DFT results

compound & symmetry & case & lab value & theory & remark & result \\
\hline
BiLa$_{2}$S & R$\bar{3}$m, no. 166 & - & - & HSE06 & - & calculated band gap 0.0 eV \\
RuIrO4 & I41md & (110) surface, 8.9 Å film & - & r2SCAN+rVV10 & - & work function 5.9 eV \\
N$_{2}$Zr$_{3}$ & R$\bar{3}$c, no. 167 & Zr$_{i}$[0] defect, Zr-rich limit, 30-atom supercell & - & optB88-vdW & doubtful: it includes the strain energy of another functional's geometry & formation energy 6.8 eV \\
C$_{3}$P$_{2}$Ti$_{5}$ & R$\bar{3}$m, no. 166 & P$_{C}$[0] defect (site 2 of 2), 40-atom cell, chemical potentials of the pure elements & - & PBEsol & - & formation energy 0.7 eV \\
CdF$_{4}$Ni & - & (010) surface slab, ~10 Å slab cut parallel to the {110} planes of the tetragonal parent structure & - & HSEsol & - & calculated band gap 3.9 eV \\
AgSe$_{2}$Y(11$\bar{2}$0) & P$\bar{3}$m1, no. 164 & 8.0 Å thin film & - & optB88-vdW & - & electron affinity 3.9 eV \\
Rh & Fm-3m & (001) surface, 9.4 Å film & - & CHGNet 0.3.0 (machine-learned potential) & - & surface energy 1.8 J/m2 \\
CoCu4Al5 & C2/m & - & - & LDA & - & density of states within about 0.2 eV of the Fermi level 0.329 states/eV per atom \\
Ir$_{3}$Ni(110) & Pmmm, no. 47 & 4.4 Å thin film & - & HSEsol & - & density of states within about 0.2 eV of the Fermi level 0.992 states/eV per atom \\
Br$_{2}$Cl$_{2}$CuRb$_{2}$ & Cmce, no. 64 & - & volume = 30.52 Å³/atom (diffraction) & r2SCAN & - & volume 31 Å³/atom \\
Ge$_{3}$NiPt$_{5}$ & Amm2, no. 38 & - & - & WC & - & density of states within about 0.2 eV of the Fermi level 0.286 states/eV per atom \\
FeNb$_{8}$(010) & Fmmm, no. 69 & 19.4 Å thin film & - & MEAM (force field) & - & surface energy 2.5 J/m2 \\
CGa$_{2}$V$_{3}$ & P4$_{1}$32, no. 213 & In$_{Ga}$ defect, 1-in-8 replacement & - & LDA & doubtful: it includes the strain energy of another functional's geometry & substitution energy 1.4 eV \\
HfSnS2 & R-3m & neutral S vacancy, 36-atom cell, from the pure elements & - & PBEsol & - & formation energy 3.7 eV \\
NbS$_{2}$Se$_{2}$Sn$_{2}$Te$_{2}$ & Cm, no. 8 & - & - & HSE06+D3(BJ) & - & density of states within about 0.4 eV of the Fermi level 0.202 states/eV per atom \\
Al4AsPSb2 & P2/m & - & - & r2SCAN & - & density of states within about 0.4 eV of the Fermi level 0.322 states/eV per atom; energy of mixing from Al2AsSb and Al2PSb in the R-3m structure 3.853 meV/atom \\
Pd$_{13}$Pt$_{3}$ & Amm2, no. 38 & Au$_{Pd}$ defect (site 2 of 7), 1-in-26 replacement & - & PBEsol & - & substitution energy 0.0 eV \\
rock-salt HfN & Fm-3m & Cl substituting for N, 1 in 27 & - & PBEsol & doubtful & substitution energy 5.2 eV \\
NbCoP & Pnma & (100) surface, 9.1 Å film & - & r2SCAN & - & density of states within about 0.2 eV of the Fermi level 0.839 states/eV per atom \\
I$_{6}$Na$_{2}$Te & R$\bar{3}$, no. 148 & - & - & HSE06+D3 & doubtful & hole mass (harmonic mean over directions) 2.044 m_e \\
CsHgNaTe$_{2}$(100) & I$\bar{4}$m2, no. 119 & 4.8 Å thin film & - & GW (G0W0@r2SCAN) & - & calculated band gap 3.1 eV \\
Al$_{3}$RhSn$_{2}$Y$_{3}$(10$\bar{1}$0) & P$\bar{6}$2m, no. 189 & 18.6 Å thin film & - & HSE06 & - & work function 3.5 eV \\
Ba$_{2}$MgSn$_{6}$ & P$\bar{3}$m1, no. 164 & - & - & r2SCAN & - & volume 30 Å³/atom \\
Sc3RhCo2 & P4/mmm & (101) surface, 11.8 Å film & - & N12 & doubtful: it includes the strain energy of another functional's geometry & surface energy 2.3 J/m2 \\